Simulation summary

Crystal, Symmetry, Case, Theory, Remark, Result, measured
In4PAs3, P3m1, -, GGA-PBE, -, density 5.166 g/cm^3; average distance from each atom to its closest neighbor 2.638 Å; cell parameter a 4.322 Å; length of lattice vector c 14.21 Å; average distance from the In site to its 4 nearest neighbors 2.653 Å, -
Hf2VN3, P-3m1, -, GGA-PBE, doubtful, density 11.55 g/cm^3; average distance from each atom to its closest neighbor 2.191 Å; cell parameter a 3.157 Å; length of lattice vector c 7.497 Å; average distance from the V site to its 6 nearest neighbors 2.157 Å, -
Au4Li, R-3m, -, GGA-PBE, -, density 15.39 g/cm^3; average distance from each atom to its closest neighbor 2.783 Å; cell parameter a 2.879 Å; length of lattice vector c 35.85 Å; average distance from the Li site to its 12 nearest neighbors 2.799 Å, -
ZrTeSe5, Amm2, -, GGA-PBEsol, -, density 4.552 g/cm^3; average distance from each atom to its closest neighbor 2.591 Å; cell parameter a 4.800 Å; cell length b 5.472 Å; length of lattice vector c 17.05 Å; first-shell ⟨d⟩ at the Se site 2.644 Å, -
LaLuV₂O₈, No. 119, -, GGA-PBEsol, -, density 5.508 g/cm^3; average distance from each atom to its closest neighbor 1.817 Å; cell parameter a 7.202 Å; length of lattice vector c 6.320 Å; average distance from the Lu site to its 8 nearest neighbors 2.340 Å, -
AlBSb₂, No. 51, at 6 GPa, rev-vdW-DF2, -, density 5.827 g/cm^3; average distance from each atom to its closest neighbor 2.345 Å; shortest center-to-vertex distance in the Sb coordination polyhedron 2.245 Å; maximum distance from Sb to its first-shell neighbors 2.341 Å; relative volume variation -22.36 %, -
MgHfH₃, No. 63, -, GGA-PBEsol, -, density 6.796 g/cm^3; average distance from each atom to its closest neighbor 1.959 Å; cell parameter a 3.179 Å; cell length b 12.31 Å; length of lattice vector c 5.141 Å; average distance from the Hf site to its 7 nearest neighbors 2.003 Å, -
Pb₂SnTiO₆, No. 25, -, GGA-PBE, -, density 7.551 g/cm^3; average distance from each atom to its closest neighbor 2.040 Å; cell parameter a 3.872 Å; cell length b 7.742 Å; length of lattice vector c 4.967 Å; average distance from the Sn site to its 5 nearest neighbors 2.047 Å, -
Ag₆AlSn, No. 25, -, GGA-PBE, -, density 8.994 g/cm^3; average distance from each atom to its closest neighbor 2.902 Å; cell parameter a 4.745 Å; cell length b 6.025 Å; length of lattice vector c 5.121 Å; average distance from the Sn site to its 12 nearest neighbors 2.985 Å, -
Cu₃Ag₃Sn₂, No. 99, -, r²SCAN, -, density 9.296 g/cm^3; average distance from each atom to its closest neighbor 2.742 Å; cell parameter a 3.287 Å; length of lattice vector c 12.43 Å; first-shell ⟨d⟩ at the Ag site 2.862 Å, -
TiNiSi, No. 216, -, GGA-PBE, -, density 5.162 g/cm^3; average distance from each atom to its closest neighbor 2.414 Å; cell parameter a 5.575 Å; average distance from the Ti site to its 4 nearest neighbors 2.414 Å, -
In₂GaAlSe₆, No. 8, -, GGA-PBEsol, -, density 5.528 g/cm^3; average distance from each atom to its closest neighbor 2.527 Å; cell parameter a 16.30 Å; cell length b 3.931 Å; length of lattice vector c 7.692 Å; lattice parameter β (conventional cell) 102.7 degrees, -
Al3PSb2, Imm2, -, GGA-PBEsol, -, density 3.782 g/cm^3; average distance from each atom to its closest neighbor 2.475 Å; cell parameter a 4.194 Å; cell length b 12.58 Å; length of lattice vector c 5.917 Å; average distance from the Al site to its 4 nearest neighbors 2.572 Å, -
CsCl-type AlIr, -, -, r²SCAN, -, density 13.56 g/cm^3; average distance from each atom to its closest neighbor 2.593 Å; cell parameter a 2.994 Å; average distance from the Al site to its 8 nearest neighbors 2.593 Å, "density = 13.709 g/cm³ (X-ray), a = 2.983 Å (powder)"
Sc3W3Bi2, Amm2, at 2 GPa, GGA-PBE, -, density 11.03 g/cm^3; average distance from each atom to its closest neighbor 2.740 Å; first-shell ⟨d⟩ at the W site 2.965 Å, -
K₂AgTiF₆, No. 225, -, GGA-PBE, "doubtful: the cells may be in different spin or electronic states, so their differences needn't come from the stated change", density 3.345 g/cm^3; average distance from each atom to its closest neighbor 2.249 Å; cell parameter a 8.840 Å; average distance from the K site to its 12 nearest neighbors 3.135 Å, -
Hf₃Zr₃C₄, No. 156, -, r²SCAN, -, density 9.199 g/cm^3; average distance from each atom to its closest neighbor 2.253 Å; cell parameter a 3.295 Å; length of lattice vector c 16.45 Å; first-shell ⟨d⟩ at the Zr site 2.313 Å, -
LiBH₈O₇, No. 2, -, PBE+D3(BJ), -, density 1.779 g/cm^3; average distance from each atom to its closest neighbor 1.139 Å; cell parameter a 6.346 Å; cell length b 6.811 Å; length of lattice vector c 7.079 Å; first-shell ⟨d⟩ at the Li site 2.258 Å, -
Mo2IrCo, P3m1, -, r²SCAN, -, density 12.87 g/cm^3; average distance from each atom to its closest neighbor 2.635 Å; cell parameter a 2.729 Å; length of lattice vector c 8.862 Å; average distance from the Ir site to its 12 nearest neighbors 2.698 Å, -
B2 RuAl, Pm-3m, -, GGA-PBEsol, -, density 8.072 g/cm^3; average distance from each atom to its closest neighbor 2.577 Å; cell parameter a 2.975 Å; average distance from the Al site to its 8 nearest neighbors 2.577 Å, "density = 7.87 g/cm³ (CsCl type (B2), theoretical density), a = 2.992 Å (quoted from Fleischer et al.)"
HfSn₃S₈, No. 166, -, GGA-PBE, -, density 4.512 g/cm^3; average distance from each atom to its closest neighbor 2.585 Å; cell parameter a 7.464 Å; length of lattice vector c 18.10 Å; average distance from the Hf site to its 6 nearest neighbors 2.577 Å, -
Sr₂ZrNbO₆, No. 123, -, GGA-PBE, -, density 5.414 g/cm^3; average distance from each atom to its closest neighbor 2.213 Å; cell parameter a 4.117 Å; length of lattice vector c 8.241 Å; average distance from the Zr site to its 6 nearest neighbors 2.074 Å, -
Ta₂MoSe₈, No. 65, -, GGA-PBE, -, density 5.500 g/cm^3; average distance from each atom to its closest neighbor 2.467 Å; cell parameter a 4.979 Å; cell length b 26.50 Å; length of lattice vector c 4.988 Å; first-shell ⟨d⟩ at the Se site 2.532 Å, -
HfSn₃O₈, No. 47, -, r²SCAN, -, density 7.500 g/cm^3; average distance from each atom to its closest neighbor 2.068 Å; cell parameter a 3.202 Å; cell length b 6.755 Å; length of lattice vector c 6.782 Å; average distance from the Sn site to its 6 nearest neighbors 2.071 Å, -